Simulation summary

monoclinic CuAgAsP3 in P21/c, monoclinic by r²SCAN+rVV10 -> B_0 67 GPa
orthorhombic IrSbS in Pca21, orthorhombic by r²SCAN+rVV10 -> average volume per atom 18 Å³ per atom [experiment: volume 18.23 Å³/atom (diffraction)]
Ca3WO6 in P21/c, (011) surface by r²SCAN+U (remark: perhaps lowered by a distortion) -> surface energy 1.1 J m⁻²
triclinic zinc diphosphate in P-1, triclinic, bands: hse06, direction: fastest, kelvin: 600, field: 100, length: 50 by ensemble Monte Carlo (on r²SCAN's valleys corrected by HSE06) (remark: with imaginary phonons left out) -> electron peak velocity v_peak at 600 K 1.79 10⁷ cm/s, electric field to reach 90% of the maximum electron drift velocity at 600 K 860 kV/cm, field of maximum electron drift velocity E_peak (T = 600 K) 1100 kV/cm, 600 K electron velocity roll-off from the peak field E_p to 2E_p 29 %, electron drift velocity v_d (E = 100 kV/cm, T = 600 K) 0.22 10⁷ cm/s, average carrier energy for electrons at 600 K under a 100 kV/cm applied field 0.082 eV